First-principles data

orthorhombic In8N3As5 (space group Pmm2, No. 25), substitutional phosphorus on the arsenic site (site 1 of 3), 1 in every 10 substituted / Hartree-Fock / computed maximum bandgap in the neighbourhood of the Fermi energy 4.037 eV / computed energy separation between the highest filled and lowest empty states 4.037 eV
ScGaAl6N8 (space group Pm), neutral Ga-on-Al antisite (site 2 of 6), 32-atom cell / HSE / computed maximum bandgap in the neighbourhood of the Fermi energy 4.827 eV / computed energy separation between the highest filled and lowest empty states 4.827 eV
anti-ReO3 Cu3N, substitutional hafnium on the copper site, 1 in every 24 substituted / HSE / computed maximum bandgap in the neighbourhood of the Fermi energy 0.244 eV / computed energy separation between the highest filled and lowest empty states 0.000 eV [lab value: undoped Cu3N (Pm-3m): band gap 1.75 eV]
cubic BN (space group F-43m, No. 216) / r²SCAN0 / computed maximum bandgap in the neighbourhood of the Fermi energy 6.917 eV / computed energy separation between the highest filled and lowest empty states 6.917 eV [lab value: band gap 6.0 eV (cubic)]
Cs2PtCl4 (space group P4/mmm) / DD-RSH-CAM / computed maximum bandgap in the neighbourhood of the Fermi energy 6.587 eV / computed energy separation between the highest filled and lowest empty states 6.587 eV
orthorhombic FeSi2, substitutional chromium on the iron site (site 2 of 2), 1 in every 8 substituted / HISS+SOC (remark: doubtful) / computed maximum bandgap in the neighbourhood of the Fermi energy 1.380 eV [lab value: undoped FeSi2 (beta (orthorhombic), Cmce): band gap 0.81 eV (single crystal, 4 K, optical transmission)]
trigonal ordered Mg0.5Cd0.25Zn0.25Se (space group P3m1, No. 156) / HISS / computed maximum bandgap in the neighbourhood of the Fermi energy 2.742 eV / computed energy separation between the highest filled and lowest empty states 2.742 eV
monoclinic Ag2BC11F10 (space group Cm, No. 8), intermediate pair / r²SCAN+D3(BJ) / computed maximum bandgap in the neighbourhood of the Fermi energy 2.065 eV / computed energy separation between the highest filled and lowest empty states 0.717 eV